First-principles data

formula & symmetry & system & functional & remark & result & expt. \\
\hline
Sc2HfN & Immm & -2.4% biaxial strain in the (001) plane & r²SCAN+SOC & - & computed band-gap energy 0.00 eV & - \\
VNbWC3 & I4mm & +1% uniaxial strain along [100] & vdW-DF-C09 & - & average DOS within approximately ±0.2 eV of the Fermi level 0.473 states/eV per atom & - \\
monoclinic In$_{4}$AlGaN$_{6}$ & Pm, #6 & +1% [100] uniaxial strain & HSE06 hybrid DFT & - & mean atomic volume 13.9 Å^3/atom & - \\
hexagonal NiSn & P6$_{3}$/mmc & cell parameters taken from AuSn & r2SCAN meta-GGA & without LO-TO splitting & ω$_{max}$(Γ) 84 cm^-1 & - \\
rhombohedral AgCY$_{2}$ & R-3m & - & AM05 & - & average DOS within approximately ±0.2 eV of the Fermi level 0.906 states/eV per atom; mean Fermi speed 2.948 10⁵ m/s & - \\
trigonal Cs$_{3}$F$_{2}$H & P-3m1 & - & r2SCAN meta-GGA & - & density ρ 4.235 g/cc; average nearest-neighbor distance 3.039 angstrom; a-axis lattice constant 4.316 angstrom; c-axis length 10.64 angstrom; average distance from the Cs site to its 6 nearest neighbors 3.059 angstrom & - \\
orthorhombic B$_{3}$NP$_{2}$ & Imm2 & - & Hartree-Fock & - & computed band-gap energy 7.70 eV & - \\
orthorhombic B$_{4}$TaW$_{3}$ & Pmm2 & - & GAM & - & mean atomic volume 10.3 Å^3/atom & - \\
trigonal GeO$_{6}$PbTe & P312 & - & DFT-LDA & - & ε$_{∞}$ (isotropic average) 4.421; isotropically averaged refractive index n(λ → ∞) 2.103; birefringence Δn (n$_{e}$ − n$_{o}$) -0.003 & - \\
monoclinic GeSeTe & C2/m & - & optB88-vdW & - & average DOS within approximately ±0.2 eV of the Fermi level 0.373 states/eV per atom & - \\
cubic La$_{2}$Se$_{4}$Sr & Fd-3m & - & DFT (PBEsol) & - & static relative permittivity 13.0 & - \\
6H-CSi & - & biaxially strained by +2% in the (11-20) plane & Vashishta (force field) & - & mean atomic volume 10.6 Å^3/atom & unstrained CSi (6-layer polytype, P63mc): volume = 10.36 Å³/atom (diffraction) \\
rhombohedral O$_{2}$PdRu & R-3m & - & vdW-DF3-opt1 & - & average DOS within approximately ±0.2 eV of the Fermi level 0.758 states/eV per atom; mean Fermi speed 3.213 10⁵ m/s & - \\
hexagonal Rh$_{3}$Sn$_{2}$Y & P6mm & - & DFT (PBEsol) & - & in-plane ρλ product 37.62 10⁻¹⁶ Ω m²; bulk resistivity × MFP, c direction 10.08 10⁻¹⁶ Ω m²; ν$_{H}$ 0.275; polycrystalline longitudinal elastic wave velocity v$_{l}$ 5.039 km/s; speed of sound (shear waves, polycrystal) 2.807 km/s; Debye temperature from elastic constants 346.9 K & - \\
YCuGa5 & P4/mmm & - & SevenNet-l3i5 (machine-learned potential) & - & mean atomic volume 18.2 Å^3/atom & - \\
NbV3C4 & Pm-3m & - & r²SCAN-L & - & average DOS within approximately ±0.2 eV of the Fermi level 0.575 states/eV per atom & - \\
orthorhombic CaF$_{6}$Pb$_{2}$ & Immm & - & DFT (PBEsol) & - & computed band-gap energy 4.34 eV & - \\
orthorhombic FeMnNb$_{4}$Ta$_{4}$ & Cmmm & - & PET-OMat-S (machine-learned potential) & - & bulk modulus 195 GPa & - \\
Ta2Se & P4/nmm & +2.4% uniaxial strain along [100] & r2SCAN meta-GGA & - & computed band-gap energy 0.00 eV & unstrained Ta2Se (P4/nmm): band gap = 0 eV (a metal, no gap) \\
rhombohedral AsBeCu & R-3m & - & TASK & - & computed band-gap energy 1.07 eV & - \\
orthorhombic CuRu$_{4}$Ta$_{3}$ & Pmmm & - & HISS+SOC & - & average DOS within approximately ±0.2 eV of the Fermi level 0.084 states/eV per atom & - \\
Sr3Ti2ZrO9 & P-3m1 & - & r²SCAN+rVV10 & - & computed direct band gap 2.884 eV & - \\
C38-type AlGeMn & - & uniaxial [001] strain of +2% & HSE06 hybrid DFT & doubtful & mean atomic volume 16.7 Å^3/atom & unstrained AlGeMn (P4/nmm): volume = 15.15 Å³/atom (diffraction) \\
tetragonal GaH$_{5}$K$_{2}$ & P4/mmm & - & PBEsol+D3(BJ) & - & Debye temperature from elastic constants 383.6 K & - \\